First-principles data

1. tetragonal RuZr2 [P4/mmm, No. 123]: r2SCAN meta-GGA volume 19.1 Å³/atom
2. triclinic KPI3 [P-1, No. 2]: r²SCAN+rVV10 volume 40.1 Å³/atom
3. AgAtCl2 [C2/m]: r²SCAN+rVV10 volume 28.0 Å³/atom
4. Na6TlCl8 [Fm-3m]: r²SCAN+rVV10 volume 23.4 Å³/atom
5. BaSr7MnFe7O24 [R3m]: r²SCAN+U volume 11.5 Å³/atom
6. cubic NpMgBa2O6 [Fm-3m, No. 225]: r2SCAN meta-GGA volume 14.6 Å³/atom
7. orthorhombic Cu4Co3Zr2 [Fmmm, No. 69]: r2SCAN meta-GGA volume 13.4 Å³/atom
8. monoclinic Al4Ag2Sc3 [C2/m, No. 12]: r2SCAN meta-GGA volume 18.7 Å³/atom
9. triclinic MoAg2KCl8 [P-1, No. 2]: r²SCAN+U+rVV10 volume 24.6 Å³/atom
10. tetragonal Pd6FeSc [P4/mmm, No. 123]: r2SCAN meta-GGA volume 15.0 Å³/atom
11. orthorhombic ZnPtMg2 [Cmcm, No. 63]: r2SCAN meta-GGA volume 16.9 Å³/atom
12. BaSiF6 [Fm-3m]: r2SCAN meta-GGA volume 19.6 Å³/atom; vs measured: BaSiF6 (R-3m): volume 13.08 Å³/atom (diffraction)
13. monoclinic Ta2Zn2O7 [C2/c, No. 15]: r2SCAN meta-GGA volume 13.5 Å³/atom
14. monoclinic Tl4SeS [C2/m, No. 12]: r²SCAN+rVV10 volume 30.8 Å³/atom
15. orthorhombic MnYRbTe3 [Cmcm, No. 63]: r²SCAN+rVV10 volume 34.3 Å³/atom
16. orthorhombic RhSc3N [Cmcm, No. 63]: r2SCAN meta-GGA volume 16.1 Å³/atom
17. WFe2Pt9 [P4/mmm]: r2SCAN meta-GGA volume 14.9 Å³/atom
18. Hg2ReO5 [P-1]: r²SCAN+rVV10 volume 17.3 Å³/atom
19. Tl2LaPmS4 [P2/m]: r²SCAN+rVV10 volume 28.0 Å³/atom
20. orthorhombic Pu3YRb4O12 [Immm, No. 71]: r²SCAN+U volume 15.9 Å³/atom
21. monoclinic SiH2 [P21/m, No. 11]: r²SCAN+rVV10 volume 13.3 Å³/atom
22. orthorhombic VCu2RbS4 [Ama2, No. 40]: r2SCAN meta-GGA volume 22.9 Å³/atom; vs measured: volume 22.71 Å³/atom (293 K, diffraction)
23. LaCo2C2 [I4/mmm]: r2SCAN meta-GGA volume 12.1 Å³/atom
24. orthorhombic IrCr [Pmma, No. 51]: r2SCAN meta-GGA volume 13.4 Å³/atom